Computed values

| crystal | space group | case | functional | result | experiment |
|---|---|---|---|---|---|
| rock-salt CaS | Fm-3m | - | PBEsol | directional harmonic mean hole mass ⟨1/mh*⟩⁻¹ 0.473 m_0; shear modulus (VRH average) 42.14 GPa; E_Hill 103.0 GPa; second-order elastic constant C11 139.2 GPa; second-order elastic constant C12 23.12 GPa | - |
| VNb2CN2 | I4/mmm | - | r²SCAN+D3(BJ)+SOC | heat of formation -1.0 eV per atom | - |
| Sc2InN3 | Immm | - | HSE06 | calculated band gap 2.3 eV | - |
| TiIn2 | I4/mmm | - | PBEsol | (ρλ)_c 28.30 10⁻¹⁶ Ω m² | - |
| AlMo2N | P63/mmc | - | PBE | electronic density of states near the Fermi level (within about 0.2 eV) 0.786 states/eV per atom | - |
| cubic Mg2Si | - | - | CHGNet 0.3.0 (machine-learned potential) | volume per atom 21 Å³/atom | volume 21.34 Å³/atom (diffraction) |
| ZnCaSbF | P4/nmm | - | PBEsol | shear modulus (VRH average) 14.76 GPa; second-order elastic constant C11 122.0 GPa; second-order elastic constant C12 22.24 GPa; second-order elastic constant C13 37.28 GPa; second-order elastic constant C33 75.97 GPa | - |
| CaNiH3 | Pm-3m | - | PBEsol | heat of formation -0.6 eV per atom | - |
| GaTi2 | P63/mmc | -4.5% equibiaxial strain in (0001), other strain components zero | PBE+SOC | electronic density of states near the Fermi level (within about 0.2 eV) 0.936 states/eV per atom | - |
| Al2GaP3 | Imm2 | - | PBEsol+D3(BJ) | volume per atom 20 Å³/atom | - |
| AlBaSi | P-6m2 | - | PBEsol | second-order elastic constant C13 23.70 GPa; second-order elastic constant C33 74.96 GPa; second-order elastic constant C44 38.68 GPa; isotropically averaged Drude plasma energy 3.438 eV; in-plane Drude plasma frequency 3.868 eV; c-axis unscreened plasma energy 2.353 eV | - |
| Li2CN2 | I4/mmm | at p = 9 GPa | PW91 | volume per atom 10 Å³/atom | Li2CN2 (I4/mmm) at ambient pressure: volume 11.78 Å³/atom (diffraction) |